First-principles data

Compound & Space group & Case & Method & Volume [Å3/atom] & experiment \\
\hline
trigonal Ge2InGaTe5 & No. 156 & - & rVV10 & 29.7 & - \\
rhombohedral perovskite caesium germanium iodide & - & - & r²SCAN & 44.1 & volume 42.79 Å³/atom (293 K, diffraction) \\
trigonal AuCuSn2 & No. 164 & under uniaxial strain of -0.75% in the [1-100] direction & PET-OMAD-S (machine-learned potential) & 20.2 & - \\
orthorhombic ordered W0.5Mo0.5 & No. 67 & +1% equibiaxial strain in (010) & MACE-MPA-0 (machine-learned potential) & 16.0 & - \\
rhombohedral GST124 & No. 166 & under uniaxial strain of +2% in the [1-100] direction & GGA-PBEsol & 29.0 & - \\
trigonal magnesium germanium nitride & No. 156 & - & r²SCAN & 11.9 & - \\
rhombohedral Hf2PtNiSn2 & No. 160 & -0.75% equibiaxial strain in (0001) & MACE-MPA-0 (machine-learned potential) & 20.1 & - \\
ZrTiN2 & P-6m2 & - & r²SCAN+rVV10 & 10.8 & - \\
wurtzite Si0.5Ge0.5 & - & +2.4% equibiaxial strain in (10-10) & Tersoff (force field) & 22.0 & - \\
orthorhombic EuReC2 & No. 63 & - & PBE+U & 16.0 & - \\
hexagonal HfRhGe & No. 189 & +2% equibiaxial strain in (0001) & SevenNet-0 (machine-learned potential) & 16.8 & - \\
HfZrN & Cmmm & +1% uniaxial strain along [010] & GGA-PBEsol & 15.5 & - \\
orthorhombic ordered Sn0.25Ge0.5Si0.25O2 & No. 44 & at 4 gigapascals & rigid-ion Morse (force field) & 9.6 & - \\
rhombohedral Ag2Cu3NiSn2 & No. 160 & at 1.5 gigapascals & GGA-PBE & 15.9 & - \\
rhombohedral ordered In0.5Ga0.25Al0.25As & No. 160 & - & PET-OMat-S (machine-learned potential) & 26.6 & - \\
CaMgNH & I41md & +1.5% biaxial strain in the (100) plane & PBE+D3(BJ) & 13.3 & - \\
trigonal Cs4Au6S5 & No. 157 & under uniaxial strain of +1% in the [0001] direction & PET-OMat-S (machine-learned potential) & 36.3 & unstrained Cs4Au6S5 (P31m): volume 32.04 Å³/atom (diffraction) \\
LiBC & P63/mmc & - & MS2 & 7.6 & - \\
zincblende cadmium(II) oxide & - & - & r²SCAN & 16.5 & CdO (Fm-3m): volume 12.95 Å³/atom (diffraction) \\
tetragonal ordered Si0.5Sn0.5 & No. 119 & - & GFN1-xTB (tight binding) & 18.9 & - \\
trigonal ordered Mg0.5Zn0.5O & No. 156 & -1.5% equibiaxial strain in (0001) & rigid-ion Morse (force field) & 11.7 & - \\
trigonal Bi2AuAlSe5 & No. 156 & - & rev-vdW-DF2 & 24.7 & - \\
cubic ordered Sr0.5Ba0.5ZrO3 & No. 225 & - & PET-OMat-S (machine-learned potential) & 14.9 & - \\
tetragonal ordered Si0.5Ge0.25Sn0.25 & No. 115 & under uniaxial strain of -3% in the [001] direction & r²SCAN & 23.9 & - \\